crystal; symmetry; experimental value; method; ΔHf [eV/atom]
Ga₅InLa₁₂; Immm, orthorhombic; -; DFT (r2SCAN); -0.47
LaGdS2; R-3m; -; DFT (r2SCAN); -2.35
YAgP2Se6; P-31c; -; r2SCAN+rVV10; -0.67
Co₂CuRbBr₈; P3̄, trigonal; -; r2SCAN+U+rVV10; -0.72
Ni₄MgTl₄O₁₂; P1, triclinic; -; r2SCAN+U; -1.01
ThLa₃N₄; Cmmm, orthorhombic; -; DFT (r2SCAN); -1.63
potassium metaphosphate (KPO₃); P2₁/c, monoclinic; KPO3 (monoclinic, P21/c): formation enthalpy -1246 kJ/mol, or -2.583 eV/atom; DFT (r2SCAN); -2.45
LuLaBa₃S₆; R3̄c, rhombohedral; -; r2SCAN+rVV10; -2.50
CuY₂Ge; P2₁/m, monoclinic; -; DFT (r2SCAN); -0.66
WNb₉; P2₁/m, monoclinic; -; DFT (r2SCAN); -0.01
RbBrCl₆; C2/m, monoclinic; -; r2SCAN+rVV10; -0.70
NaSbPo2; C2/c; -; r2SCAN+rVV10; -0.37
ZnNiLaCa; Amm2, orthorhombic; -; DFT (r2SCAN); -0.23
Al₃Pd₄Zr; R3̄m, rhombohedral; -; DFT (r2SCAN); -0.82
PuCdRbBr₆; P3̄1c, trigonal; -; r2SCAN+U; -1.69
Nb2Fe3Ge; R-3m; -; DFT (r2SCAN); -0.23
Zr₂MnK₂Te₆; C2/m, monoclinic; -; r2SCAN+rVV10; -1.04
CrNbSi; P6̄2m, hexagonal; -; DFT (r2SCAN); -0.46
LiPTeO₅; P1̄, triclinic; -; DFT (r2SCAN); -1.96
ZrMgK₂Se₄; P2/m, monoclinic; -; r2SCAN+rVV10; -1.56
PtPd₄Mg; Cmmm, orthorhombic; -; DFT (r2SCAN); -0.37
dineptunium pentoxide (Np₂O₅); C2/c, monoclinic; formation enthalpy -2163 kJ/mol (at 298 K); DFT (r2SCAN); -3.32
C₉H₁₀O₄; P2₁, monoclinic; -; r2SCAN+rVV10; -0.39
Li2FeF5; Cmcm; -; r2SCAN+U; -2.89